DFT results

Cd$_4$SnSiO$_8$ (space group No. 10), under 6 GPa
functional: r2SCAN meta-GGA
effective mass of electrons: 0.21 m₀

CoNi$_5$Al$_2$ (space group No. 139)
functional: DFT (PBEsol)
D(E) averaged from about 0.2 eV below to about 0.2 eV above E$_F$: 0.982 states/eV per atom
spin polarization near the Fermi level: -60.38 %
maximum spin magnetic moment on a single atom: 1.170 μB

Cu$_2$HgPbS$_3$Se (space group No. 1), P1 chemical order, 50% hetero-pairs
functional: HSE06 hybrid DFT
theoretical bandgap: 0.00 eV

Pd$_3$NiGe$_4$ (space group No. 6)
functional: BEEF-vdW
D(E) averaged from about 0.2 eV below to about 0.2 eV above E$_F$: 0.326 states/eV per atom

La$_6$ZnCuAl$_6$Si$_4$ (space group No. 189)
functional: r2SCAN meta-GGA
mass per unit volume: 5.119 g/cm³
mean nearest-neighbour distance: 2.836 Å
lattice parameter along the a axis: 7.262 Å
length of lattice vector c: 8.783 Å
average Zn-site bond length (9 nearest neighbors): 2.848 Å

NbCo$_4$Al (space group No. 216)
functional: DFT-LDA
D(E) averaged from about 0.2 eV below to about 0.2 eV above E$_F$: 1.173 states/eV per atom

KNaSr$_2$Cl$_6$ (space group No. 146), +0.75% strain applied along the [11$\bar{2}$0] axis
functional: HSE06 hybrid DFT
theoretical bandgap: 6.65 eV

Zn$_2$SeTe (space group No. 59)
functional: DFT (PBEsol)
volume per atom: 20.5 Å3/atom

Zr$_3$Ir$_2$Cu (space group No. 65), -4.5% strain applied along the [001] axis
functional: r2SCAN meta-GGA
theoretical bandgap: 0.00 eV

Cu3NbSeTe3 (space group R3m)
functional: MACE-MPA-0+D3(BJ) (machine-learned potential)
volume per atom: 24.4 Å3/atom

CsPdC$_2$N$_2$Br (space group No. 139), under 2 GPa
functional: HSE06 hybrid DFT
volume per atom: 23.5 Å3/atom

ZrAl3-type MnPd$_3$
functional: r2SCAN meta-GGA
lattice parameter along the a axis: 3.917 Å
length of lattice vector c: 15.60 Å
mass per unit volume: 10.38 g/cm³
mean nearest-neighbour distance: 2.755 Å
shortest center-to-vertex distance in the Mn coordination polyhedron: 2.751 Å
longest Mn–neighbour distance in the first coordination sphere: 2.777 Å
experiment: a = 3.87 Å (long-period Cu3Au-type superlattice, powder, neutron diffraction)

La$_2$ZnSb$_4$ (space group No. 115), with the lattice vectors of Y$_2$ZnSb$_4$
functional: DFT (PBEsol)
D(E) averaged from about 0.2 eV below to about 0.2 eV above E$_F$: 0.339 states/eV per atom

elemental gallium (space group No. 166)
functional: r2SCAN meta-GGA
D(E) averaged from about 0.4 eV below to about 0.4 eV above E$_F$: 0.230 states/eV per atom

CF5NS2 (space group P-1), +2% biaxial strain in the (100) plane
functional: HSE06+D3
lattice parameter along the a axis: 4.792 Å
unit-cell parameter b: 7.473 Å
length of lattice vector c: 8.102 Å
mass per unit volume: 2.135 g/cm³
mean nearest-neighbour distance: 1.492 Å
shortest center-to-vertex distance in the C coordination polyhedron: 1.216 Å
experiment: CF5NS2 (P-1): a = 4.851, b = 7.407, c = 7.946 Å (single crystal, low-temperature single-crystal X-ray diffraction, on the paper's own axes)

Cs2CdSbH (space group P21/m)
functional: HSE06 hybrid DFT
theoretical smallest direct gap: 2.077 eV
median optical transition energy E$_{med}$: 3.933 eV